First-principles data

HSE06+D3 predicts that NaSnN in P63mc has a volume of 16 Å³ per atom. In the lab, it shows a volume of 17.44 Å³/atom (220 K, diffraction).